DFT results

LiSbTe2 [R-3m, No. 166], -3% biaxial strain in the (0001) plane
functional: PBE
computed smallest valence-to-conduction band gap at the same k-point: 0.966 eV

TiSiO4 [P2]
functional: AM05
remark: doubtful: it includes the strain energy of another functional's geometry
formation energy: -2.83 eV per atom

ordered Ta0.5Nb0.5P [Cm, No. 8], at 12 GPa
functional: PBE
lattice constant a: 11.62 angstrom
lattice parameter b: 3.285 angstrom
unit-cell parameter c: 6.591 angstrom
crystal density: 9.243 g/cm3
average nearest-neighbor distance: 2.491 angstrom
shortest Nb–X distance (X in the first shell): 2.488 angstrom

lanthanum copper oxyselenide [P4/nmm, No. 129], +1% uniaxial strain along [100]
functional: PBEsol
unit-cell parameter c: 8.596 angstrom
crystal density: 7.058 g/cm3
average nearest-neighbor distance: 2.416 angstrom
shortest Cu–X distance (X in the first shell): 2.480 angstrom
longest Cu–neighbour distance in the first coordination sphere: 2.491 angstrom
mean transverse normal strain: -0.313 %
observed: unstrained LaCuOSe (P4/nmm): a = 4.067, c = 8.797 Å (powder, X-ray diffraction)

ScGaN2 [P4/mmm], +4.5% biaxial strain in the (001) plane, other dimensions held
functional: PBE
ΔE vs. the undeformed cell: 51.41 meV atom⁻¹
⟨σ∥⟩ (tension positive): 14.91 GPa

zinc-blende AlP [F-43m], +0.75% shear strain between [110] and [001]
functional: GW (G₀W₀@PBE)
computed energy band gap: 2.31 eV
observed: unstrained AlP (F-43m): band gap 2.45 eV (300 K, indirect)

FeB-type hafnium monosilicide, +3% shear strain between [001] and [010]
functional: PBEsol
average nearest-neighbor distance: 2.548 angstrom
shortest Si–X distance (X in the first shell): 2.421 angstrom
longest Si–neighbour distance in the first coordination sphere: 2.872 angstrom

ScTaCl8 [P2, No. 3]
functional: PET-OMAD-S (machine-learned potential)
remark: doubtful: it includes the strain energy of another functional's geometry
formation energy: -1.64 eV per atom

In5BN6 [P31m]
functional: PET-OMat-S (machine-learned potential)
atomic volume: 13.8 Å³/atom

SnGeHfSiO8 [Imm2, No. 44]
functional: SevenNet-l3i5 (machine-learned potential)
atomic volume: 10.7 Å³/atom

InGa3Al2Sb6 [P3m1, No. 156]
functional: LDA
formation energy: -0.15 eV per atom

Hf2VC3 [P21/m, No. 11]
functional: r2SCAN
mean density of states in a window of roughly ±0.4 eV centred on EF: 0.309 states/eV per atom
relative energy E_rel (reference: P2/m ordering): -32.59 meV atom⁻¹

SiSb2 [Pa-3, No. 205]
functional: LDA
atomic volume: 23.7 Å³/atom

ordered In2S1.5Te1.5 [C2/m, No. 12], +1% biaxial strain in the (100) plane
functional: r²SCAN+rVV10
longest Te–neighbour distance in the first coordination sphere: 3.115 angstrom
lattice strain Δd/d0 of the (100) planes: -1.048 %

LiInBr2I2 [P2/m, No. 10], +1% biaxial strain in the (100) plane
functional: PET-OMAD-S+D3(BJ) (machine-learned potential)
atomic volume: 28.7 Å³/atom

InAlO3 [R3c, No. 161]
functional: SevenNet-0 (machine-learned potential)
bulk modulus B0: 161 GPa

Li8HfO6 [R-3]
functional: MACE-MPA-0+D3(BJ) (machine-learned potential)
atomic volume: 8.7 Å³/atom

LuGaO3 [P63/mmc, No. 194], -1.6% biaxial strain in the (11-20) plane
functional: PBE
⟨σ∥⟩ (tension positive): -4.205 GPa

ordered In0.5Al0.5N [P3m1, No. 156], +0.75% uniaxial strain along [1-100]
functional: PBEsol
mean transverse normal strain: -0.200 %

scandium aluminate [R3c, No. 161]
functional: LDA
C13: 100.3 GPa
C33: 254.2 GPa
C44: 111.4 GPa
Poisson's ratio (Voigt–Reuss–Hill average): 0.264
aggregate compressional wave velocity VP: 8.992 km s⁻¹
S-wave velocity of the polycrystalline material: 5.090 km s⁻¹
observed: ScAlO3 (Pnma): transverse speed of sound 4.86 km/s (polycrystal, bulk density 4.15 g/cm3); ScAlO3 (perovskite, Pnma): longitudinal speed of sound 10.08 km/s (isotropic aggregate)

ordered Mg0.25Zn0.75Te [Amm2, No. 38], +1.5% biaxial strain in the (001) plane
functional: r2SCAN
longest Zn–neighbour distance in the first coordination sphere: 2.698 angstrom
lattice strain Δd/d0 of the (001) planes: -1.778 %

HfZr2O6 [P-3m1, No. 164]
functional: WC
computed energy band gap: 3.35 eV

Mn2Co2N [P4/mmm, No. 123], +1% biaxial strain in the (110) plane
functional: PBEsol
magnetic moment: 1.25 μ_B/atom

K2ZrMoO6 [P4/mmm], at 8 GPa
functional: r2SCAN
mean density of states in a window of roughly ±0.2 eV centred on EF: 0.108 states/eV per atom

Ca2MgH4P2O10 [P-1, No. 2], +1% biaxial strain in the (001) plane
functional: MACE-MPA-0 (machine-learned potential)
ΔE vs. the undeformed cell: 1.010 meV atom⁻¹
⟨σ∥⟩ (tension positive): 1.548 GPa

InGaSe2 [Pm]
functional: PBE+D3(BJ)
lattice constant a: 6.764 angstrom
lattice parameter b: 3.886 angstrom
unit-cell parameter c: 8.443 angstrom
crystal density: 5.315 g/cm3
average nearest-neighbor distance: 2.509 angstrom
lattice parameter β (conventional cell): 105.3 degrees

TiNiSi2 [P4/mmm, No. 123], +2.4% uniaxial strain along [001]
functional: PBEsol
mean density of states in a window of roughly ±0.2 eV centred on EF: 0.504 states/eV per atom
mean Fermi speed: 4.129 10⁵ m/s
ΔE vs. the undeformed cell: 4.458 meV atom⁻¹
longitudinal stress in uniaxial tension (+) or compression (−): 4.995 GPa

tin disulfide [Fd-3m, No. 227], +1.5% biaxial strain in the (001) plane
functional: HSE06@PBE
computed smallest valence-to-conduction band gap at the same k-point: 1.988 eV
observed: unstrained SnS2 (CdI2 type (C6), P-3m1): smallest direct gap 2.88 eV (direct transition, optical absorption)

W2ZrN3 [P3m1, No. 156]
functional: rVV10+SOC
mean density of states in a window of roughly ±0.4 eV centred on EF: 0.501 states/eV per atom

GeSi2N4 [R3m, No. 160]
functional: GFN1-xTB (tight binding)
remark: doubtful
directionally averaged hole effective mass (harmonic mean): 3.009 m_e

MgSeO [R3, No. 146]
functional: RPBE
remark: doubtful
directionally averaged hole effective mass (harmonic mean): 1.142 m_e

Zr6MnTe2 [P-62m]
functional: r2SCAN
mean density of states in a window of roughly ±0.2 eV centred on EF: 0.586 states/eV per atom
degree of spin polarisation around EF: -7.57 %
maximum local spin moment: 2.515 Bohr magnetons